Simulation summary

Sr3ZrTi2O9 (Cmmm), at 6 GPa by LDA -> computed minimum direct energy gap 2.481 eV
anorpiment (As2S3) by HSE06+D3(BJ) -> computed minimum direct energy gap 2.924 eV, hole effective mass mh* harmonically averaged over directions 1.263 m_0, median energy of optical transitions 6.103 eV; vs experimental value: As2S3 (phase not stated): smallest direct gap = 2.9 eV (single crystal, 10 K, strong direct-transition edge, optical absorption)
monoclinic AgCNS, +1.5% uniaxial strain along [100] by N12-SX -> computed minimum direct energy gap 3.718 eV
GeSc4Se7 (P-3m1) by M08-HX -> computed minimum direct energy gap 4.064 eV
InAl4N2P3 (R3m), +1% biaxial strain in the (0001) plane by r2SCAN -> computed minimum direct energy gap 0.296 eV
AgF2H (R-3m), at 8 GPa by HSE06 -> computed minimum direct energy gap 3.807 eV
Li2KICl2 (I-42m), on the lattice of Li2TlICl2 by rMS-RPBEl -> computed minimum direct energy gap 5.234 eV
CH3F2NOS (P-1), at 0.5 GPa by HSE06+D3 -> computed minimum direct energy gap 7.105 eV
LiAcFeH6 (P3m1), -1.5% uniaxial strain along [0001] by HSE06 -> computed minimum direct energy gap 2.813 eV, E_strain 0.763 meV/atom, uniaxial normal stress (compression negative) -1.482 GPa
monoclinic Cu2GeS3 (Cc), -2% biaxial strain in the (100) plane by r2SCAN -> computed minimum direct energy gap 0.572 eV; vs experimental value: unstrained Cu2GeS3 (Cc): band gap = 1.59 eV (exciton photoluminescence)
C22H8S6 (P-1), at 1 GPa by EV93 -> computed minimum direct energy gap 1.076 eV
ZrSe3 (P21/m), +1.6% uniaxial strain along [001], other dimensions held by LDA -> computed minimum direct energy gap 0.565 eV